ordered In0.375Ga0.625Se0.625S0.375 in P3m1, under biaxial strain of +1.5% in the (0001) plane, other dimensions fixed
functional: HSE06+D3(BJ)
theoretical Eg: 1.40 eV

ordered GeS0.2Te0.8 in C2/m
functional: PET-MAD-S 1.6 (machine-learned potential)
formation energy from the elements: -0.02 eV/atom

FePt3Cd2 in P4/mmm, at the lattice parameters of FePt3Zn2
functional: r2SCAN meta-GGA
⟨dNN⟩: 2.633 Å
Cd-site bond length averaged over the 14 nearest neighbours: 2.843 Å

Al2Ti2O7 in C2/c
functional: SevenNet-l3i5 (machine-learned potential)
remark: doubtful: it relaxed to a cell whose proportions differ from the given one's by over 8%
Voigt–Reuss–Hill shear modulus: 31.77 GPa
VRH Young's modulus: 83.95 GPa
Hill-averaged Poisson ratio: 0.321
isotropic aggregate VP: 6.224 km s⁻¹
polycrystalline shear wave velocity: 3.195 km s⁻¹
Debye temperature derived from elastic moduli: 456.8 K

SrLaO4 in C2/m, C2/m order with 64% unlike pairs
functional: r2SCAN meta-GGA
ρ: 4.989 g/cc
⟨dNN⟩: 2.011 Å
lattice parameter a: 14.60 Å
b lattice parameter: 4.088 Å
lattice constant c: 6.968 Å
β (conventional cell): 111.5 degrees

CuIn2Bi in R3m
functional: PBEsol+D3(BJ)
N(E) within ~0.2 eV of EF: 0.445 states/eV per atom
Fermi velocity averaged over the Fermi surface: 8.968 10⁵ m/s

ordered Zn0.25Cd0.75S0.875Se0.125 in P3m1
functional: SevenNet-0 (machine-learned potential)
Voigt–Reuss–Hill shear modulus: 16.17 GPa
VRH Young's modulus: 44.09 GPa
c11: 74.51 GPa
c12: 44.90 GPa
c13: 38.84 GPa
c33: 92.42 GPa

ordered TaW0.8Mo0.2 in P4/mmm
functional: rev-vdW-DF2
N(E) within ~0.2 eV of EF: 0.696 states/eV per atom

Ge6Se5Te in C2/m, +0.5% [010] uniaxial strain
functional: DFT (PBEsol)
strain energy: 0.124 meV/atom
stress along the uniaxial loading direction (positive for tension): 0.436 GPa

C2H6Cl5SeTa in Cmc21, biaxially strained by -1% in the (001) plane
functional: rVV10
theoretical Eg: 2.06 eV

ordered ZrSi1.25Ge0.75 in Cm
functional: HSE06 hybrid DFT
N(E) within ~0.4 eV of EF: 0.246 states/eV per atom

AgCu2S2O10 in C2/m, pressure: 5 GPa
functional: r2SCAN meta-GGA
remark: doubtful: a label or description may not fit the structure that was computed
lattice parameter a: 7.426 Å
b lattice parameter: 6.334 Å
lattice constant c: 7.700 Å
ρ: 4.616 g/cc
⟨dNN⟩: 1.561 Å
minimum distance from Ag to its nearest neighbors: 2.185 Å

PbCdSnSe3 in P3m1
functional: DFT (PBEsol)
formation energy from the elements: -0.48 eV/atom

MgGa2Te4 in I422, at 4 GPa
functional: WC
N(E) within ~0.2 eV of EF: 0.089 states/eV per atom

C28H14Cl2N4 in P-1
functional: rev-vdW-DF2
V/N: 10.8 A^3/atom
lab value: volume = 11.19 Å³/atom (274 K, diffraction)

LuCoGa5 in P4/mmm, +0.8% [110] uniaxial strain
functional: DFT (PBEsol)
V/N: 16.3 A^3/atom